DFT results

Tl4SSe in C2/m, No. 12, -2.4% (010) biaxial strain | r²SCAN+rVV10 | volume: 30 Å³ per atom
Ca2NCl in R-3m | DFT (LDA) (remark: doubtful) | hole effective mass (harmonic mean over directions): 2.048 m_0
Ba4Ta2O9 in P63/m | DFT-r2SCAN | volume: 18 Å³ per atom [expt.: volume 17.83 Å³/atom (diffraction)]
AgCd2AlSe4 in P1, No. 1, P1 ordering, 54% unlike pairs | DFT-HSE06 | volumetric mass density: 5.186 g/cm3 | average nearest-neighbor distance: 2.489 angstrom | lattice parameter a: 8.141 angstrom | length of lattice vector b: 8.166 angstrom | unit-cell parameter c: 8.497 angstrom